Simulation summary

## monoclinic In₃AlSb₃As (Cm)
HSE06 results
formation enthalpy: -0.27 eV per atom

## CaBaTi2O6 (Amm2)
PBEsol results
remark: doubtful: two programs disagree under PBEsol
Hill-averaged Poisson ratio: 0.259
polycrystalline longitudinal sound velocity: 6.040 km/s

## rhombohedral CdHgZn₂S₄ (R3m)
EV93 results
calculated energy band gap: 1.28 eV

## rhombohedral Na₄RaP₂ (R-3m)
r2SCAN+D3(BJ)+SOC results
average electron effective mass: 0.15 m_e

## tetragonal Fe₃SnAl₂ (P4/mmm)
HSE03 results
remark: doubtful
lowest ω_opt(Γ) (< 0 if imaginary): 43.16 cm-1

## orthorhombic W₅Ag (Cmmm), +2% (001) biaxial strain
HISS results
atomic volume: 16.4 Å³/atom

## rhombohedral YAgOTe (R-3m)
AM05 results
atomic volume: 20.3 Å³/atom

## trigonal Al₃AsSb₂ (P3m1), at 2 GPa
PET-OMAD-S (machine-learned potential) results
direction-averaged lattice contribution to the thermal conductivity at 300 K: 25.15 W/mK
in-plane (⊥ c) lattice thermal conductivity at 300 K: 26.98 W/mK
c-axis component of the lattice thermal conductivity tensor at 300 K: 21.49 W/mK
average lattice thermal conductivity of the isotopically pure crystal at 300 K: 25.48 W/mK

## SnIrF6 (R-3), on the lattice of PbIrF6
PBEsol results
remark: without LO-TO splitting
ω_max(Γ): 532 cm-1

## tetragonal Cd₈SeTe₇ (P-42m), fixed Hg₈SeTe₇ cell
PBEsol results
calculated minimum direct band gap: 0.552 eV

## KSePTe (Cc)
PBEsol results
formation enthalpy: -0.36 eV per atom

## tetragonal BaZn₂SiSn (I4mm)
SevenNet-0 (machine-learned potential) results
c44: 12.98 GPa
Hill-averaged Poisson ratio: 0.371
polycrystalline longitudinal sound velocity: 3.265 km/s
vt (polycrystal): 1.478 km/s
ΘD (elastic): 172.3 K

## monoclinic LaBiO₂S (P2₁/m)
r2SCAN+D4 results
atomic volume: 20.1 Å³/atom

## NbW4MoC6 (P-6m2)
HSE06 results
DOS within ~0.4 eV of EF: 0.207 states/eV per atom

## monoclinic CaPb₂WO₆ (C2/m)
HSEsol results
calculated energy band gap: 2.92 eV

## γ-trisilicon tetranitride (Fd-3m), sheared by +3.6% between the [001] and [110] axes
r2SCAN+D3(BJ) results
lowest ω_opt(Γ) (< 0 if imaginary): 316.6 cm-1
average high-frequency dielectric constant: 4.889
static refractive index n(0) averaged over directions: 2.211
measured: unstrained Si3N4 (amorphous): electronic permittivity = 3.8; unstrained Si3N4 (phase not stated): refractive index = 2.1 (crystalline)

## CaIrSn (P4/nmm)
PBEsol results
formation enthalpy: -0.55 eV per atom

## V5Pd (Cmmm), at 4.5 GPa
r2SCAN results
lowest ω_opt(Γ) (< 0 if imaginary): 148.2 cm-1

## tetragonal Zr₂AuZn (P4/mmm)
LDA results
atomic volume: 17.9 Å³/atom

## CdGa2Se4 (P-42m)
r2SCAN results
atomic volume: 26.1 Å³/atom
measured: CdGa2Se4 (I-4): volume = 25.28 Å³/atom (diffraction)

## orthorhombic TiFeO₃ (Amm2)
r2SCAN results
remark: doubtful: the run may have ended in a false, metastable or unconverged electronic or spin state
lowest ω_opt(Γ) (< 0 if imaginary): 102.6 cm-1

## rhombohedral Sc₃In₂AgSe₈ (R3m)
r2SCAN results
formation enthalpy: -1.32 eV per atom

## monoclinic Na₂AcLuS₄ (P2/m)
r2SCAN results
lowest ω_opt(Γ) (< 0 if imaginary): 53.21 cm-1

## tetragonal ScPd₅S (P4/mmm)
SevenNet-l3i5 (machine-learned potential) results
arithmetic mean of the Voigt and Reuss shear moduli: 40.41 GPa
polycrystalline Young's modulus (Hill): 110.8 GPa
c11: 190.7 GPa
c12: 133.2 GPa
c13: 112.3 GPa
c33: 198.9 GPa

## rhombohedral CuScTe₂ (R3m)
MACE-MPA-0 (machine-learned potential) results
lowest ω_opt(Γ) (< 0 if imaginary): 21.98 cm-1

## tetragonal Cd₂NF (I4₁/amd)
SCAN results
DOS within ~0.2 eV of EF: 0.092 states/eV per atom

## cubic KAgNaIrH₆ (F-43m)
r2SCAN results
maximum zone-centre phonon frequency ω_max of the modelled cell: 2179 cm-1

## rhombohedral Sr₃Sc₄O₉ (R3)
PBEsol results
arithmetic mean of the Voigt and Reuss shear moduli: 61.02 GPa
polycrystalline Young's modulus (Hill): 158.6 GPa
c11: 240.1 GPa
c12: 102.8 GPa
c13: 62.27 GPa

## orthorhombic Zr₄CN (Cmmm), +2% biaxial strain parallel to (010), zero out-of-plane strain
PBEsol results
DOS within ~0.2 eV of EF: 0.631 states/eV per atom
ΔE vs. the undeformed cell: 16.56 meV/atom
average in-plane stress (tensile positive): 7.877 GPa

## cubic Nb₃CrC₄ (Pm-3m)
r2SCAN results
DOS within ~0.2 eV of EF: 0.307 states/eV per atom
spin polarization P close to the Fermi level: 2.55 %
max. atomic spin moment ms: 2.350 Bohr magnetons

## cubic RhPtGe (F-43m)
optB86b-vdW results
formation enthalpy: -0.43 eV per atom

## GeBiF5 (C2/c)
SevenNet-0 (machine-learned potential) results
formation enthalpy: -2.23 eV per atom